## Ca2NF (calcium nitride fluoride) [I4_1/amd]
LDA results
calculated lowest direct bandgap: 1.893 eV

## Sb3ScSe2S2Te2 [Cm]
rVV10 results
remark: without LO-TO splitting
ω_max(Γ): 243 1/cm

## BaNbNiAs2 [I-4m2]
WC results
calculated bandgap energy: 0.00 eV

## Mg3VRh4 [P4/mmm]
PBEsol results
bulk modulus: 156 GPa

## WAlO4 [Cmmm], -3% strain applied along the [001] axis
PBEsol results
cell volume per atom: 9.8 A^3/atom
experiment: unstrained WAlO4 (C2/m): volume 9.78 Å³/atom (diffraction)

## YScC [P2/m], +1.6% strain applied along the [010] axis
PBEsol results
remark: without LO-TO splitting
ω_max(Γ): 535 1/cm

## Cd7HgSe8 [P3m1]
Stillinger-Weber (force field) results
stiffness matrix element C44: 26.91 GPa
Poisson's ratio (Voigt–Reuss–Hill average): 0.267
speed of sound (longitudinal, polycrystalline): 3.908 km s⁻¹
speed of sound (shear waves, polycrystal): 2.204 km s⁻¹
θD from the mean sound velocity: 241.2 K

## Hf2SnS4Se2 [Cm]
rVV10 results
E_form: -1.15 eV per atom